trigonal TaMoTiC₃ in P3m1, -3% uniaxial strain along [0001] / hybrid DFT (HSE06) / computed VBM–CBM gap: 0.00 eV
orthorhombic PdAg₂O₂ in Immm, +2% biaxial strain in the (010) plane / DFT (r2SCAN) / computed VBM–CBM gap: 0.18 eV
hexagonal SnNi₃ / hybrid DFT (HSE06) / computed VBM–CBM gap: 0.00 eV; vs measured: band gap 0 eV (a metal, no gap)
rhombohedral Ni₃Pd₂Co₂ in R3m / PBEsol+DMFT / computed VBM–CBM gap: 0.00 eV
monoclinic C₈H₄Cl₂O₂ in C2/c / HSE06+D3(BJ) / computed VBM–CBM gap: 4.52 eV
Sb2Al5P4As3 in R3m / hybrid DFT (HSE06) / computed VBM–CBM gap: 0.00 eV
tetragonal CuCoO₄ in I4₁md / hybrid DFT (HSE06) / computed VBM–CBM gap: 0.00 eV
orthorhombic PdWV₆ in Pmmm / hybrid DFT (HSE06) / computed VBM–CBM gap: 0.00 eV
Nb2Ru3Sn2 in R3m, +2.25% shear strain between [1-100] and [11-20] / mTASK / computed VBM–CBM gap: 0.34 eV
PdCu2Al3 in P4/mmm, +1.6% biaxial strain in the (001) plane / hybrid DFT (HSE06) / computed VBM–CBM gap: 0.00 eV
orthorhombic AlGa₃PAs₃ in Pmm2, -3% uniaxial strain along [100] / DFT (r2SCAN) / computed VBM–CBM gap: 1.17 eV
Ti3Ru in Fm-3m, at 10 GPa / hybrid DFT (HSE06) / computed VBM–CBM gap: 0.00 eV